| Formula | Symmetry | Case | Theory | Remark | Result | lab value |
|---|---|---|---|---|---|---|
| FeSi-type MnSi | - | +1.5% isotropic strain within the (001) plane | GGA-PBEsol | without LO-TO splitting | top zone-centre optical mode 468 cm-1 | unstrained MnSi (P213): highest zone-centre phonon 447 cm⁻¹ (single crystal, 288 K, Raman scattering) |
| Rb5AgO2Te | P4/mmm | - | GAM | - | shear modulus (VRH average) 3.74 GPa; Young's modulus E in the Hill approximation 10.51 GPa; elastic constant C11 32.71 GPa; elastic constant C12 7.68 GPa; elastic constant C13 12.21 GPa; elastic constant C33 38.99 GPa | - |
| Li2CaOTe | P4/mmm | - | GGA-PBEsol | - | bulk modulus B 56 GPa | - |
| TiSi | Cmcm | - | r2SCAN meta-GGA | - | ΔEf -0.80 eV/atom | TiSi (Pnma): formation enthalpy -145 kJ/mol (direct reaction calorimetry) |
| PtGe2 | Pnnm | - | r2SCAN meta-GGA | - | mean density of states in a window of roughly ±0.2 eV centred on EF 0.352 states/eV per atom; intraband plasma frequency ωp (isotropic average) 4.423 eV; direction-averaged ρλ 16.26 10⁻¹⁶ Ω m² | - |
| Sn2CSi | P-6m2 | - | GGA-PBEsol | without LO-TO splitting | top zone-centre optical mode 555 cm-1 | - |
| ScMnNiRh | Pmmm | - | PBEsol+DMFT | - | largest long-lived d-shell local moment in the paramagnetic state 3.757 Bohr magnetons; maximum short-time (τ = 0) d-shell moment 3.877 Bohr magnetons | - |
| ZnCd4SSe4 | Imm2 | - | HSE06 hybrid DFT | - | computed minimum direct band gap 1.658 eV | - |
| Pb4SSeTe2 | R3m | at 3 GPa | r2SCAN meta-GGA | without LO-TO splitting | top zone-centre optical mode 204 cm-1 | - |
| Mg3ZnO4 | P-43m | at 8 GPa | r2SCAN meta-GGA | - | volume per atom 11.2 Å3/atom | - |
| Mg3CdS4 | Cmmm | - | r2SCAN meta-GGA | - | volume per atom 18.3 Å3/atom | - |
| Al4PAs3 | R3m | at 2 GPa | HSE06 hybrid DFT | - | computed minimum direct band gap 2.980 eV | - |
| Ga7As4Sb3 | R3m | - | PET-OMat-S+D3(BJ) (machine-learned potential) | without LO-TO splitting | top zone-centre optical mode 262 cm-1 | - |
| CdHgSTe | Cm | - | GGA-PBEsol | - | ΔEf -0.31 eV/atom | - |
| wurtz-stannite Cu2CdSiSe4 | - | +1% axial strain in the [100] direction | r2SCAN meta-GGA | - | volume per atom 22.5 Å3/atom | - |
| hexagonal Pd2Ge | - | - | OFR2 | - | volume per atom 14.9 Å3/atom | - |
| Ba2CaSeO6 | Fm-3m | - | MS2 | - | ΔEf -2.37 eV/atom | - |
| CaAs2 | P2_1/m | - | DFT-LDA | without LO-TO splitting | top zone-centre optical mode 245 cm-1 | - |
| In4AlP4Sb | Imm2 | +1.5% axial strain in the [010] direction | DFT-LDA | - | volume per atom 25.5 Å3/atom | - |
| Sr2TiRuO6 | I4/m | - | PBEsol+DMFT | - | largest long-lived d-shell local moment in the paramagnetic state 1.548 Bohr magnetons; maximum short-time (τ = 0) d-shell moment 1.986 Bohr magnetons | - |
| La4SeO3 | Pm-3m | - | HSEsol | - | computed band gap 0.00 eV | - |
| Ba2Zn2SiGe | P-6m2 | - | MACE-MPA-0 (machine-learned potential) | - | elastic constant C44 22.78 GPa; νH 0.257; aggregate compressional wave velocity VP 3.891 km/s; vt (polycrystal) 2.224 km/s; elastic-constant Debye temperature TD 242.2 K | - |
| BaSeO4 | I4_1/amd | lattice fixed to that of SrSeO4 | HSE06 hybrid DFT | - | computed band gap 6.52 eV | - |
| wurtzite SiGe | P63mc | at 3 GPa | HSE06 hybrid DFT | - | computed minimum direct band gap 1.251 eV | - |
| ZnYAl4 | P-3m1 | - | PET-OMat-S (machine-learned potential) | - | wavenumber of the lowest-lying optical phonon at the Brillouin zone centre (negative if imaginary) -47.33 cm-1 | - |
| CuNi2AuN | P4/mmm | - | r2SCAN meta-GGA | - | volume per atom 11.2 Å3/atom | - |
| KNaCs2Se2 | P4mm | - | DFT-LDA | - | absorption edge at α = 10 μm⁻¹ 2.479 eV; reflectance at 589 nm 19.75 %; index of refraction n for 589 nm light 2.566; extinction coefficient k at 589 nm 0.272; index of refraction n for 193 nm light 1.177; extinction coefficient k at 193 nm 0.958 | - |
| A15 Ti3Ir | Pm-3n | (001) biaxial strain, ε∥ = +3.6%, ε⊥ = 0 | r2SCAN meta-GGA | - | computed band gap 0.00 eV | unstrained Ti3Ir (Pm-3n): band gap 0 eV (a metal, no gap) |
| HfTiMnAu | P4mm | - | r2SCAN meta-GGA | without LO-TO splitting | top zone-centre optical mode 299 cm-1 | - |
| Sc6In2GaS3 | C2/m | - | MACE-MPA-0 (machine-learned potential) | - | shear modulus (VRH average) 42.02 GPa; Young's modulus E in the Hill approximation 106.8 GPa; maximum phonon frequency at Γ (simulation cell) 327.7 cm-1; mixing enthalpy with respect to R-3m Sc2InS and R-3m Sc2GaS 18.81 meV atom⁻¹; νH 0.271; aggregate compressional wave velocity VP 5.461 km/s | - |
| Zr3Ir2AgAl3 | P-62m | - | PET-MAD-S 1.6 (machine-learned potential) | - | elastic constant C44 100.9 GPa; νH 0.324; aggregate compressional wave velocity VP 4.934 km/s; vt (polycrystal) 2.516 km/s; elastic-constant Debye temperature TD 322.6 K | - |
| antiperovskite K3OI | - | - | DFT-LDA | - | volume per atom 27.2 Å3/atom | volume 29.49 Å³/atom (diffraction) |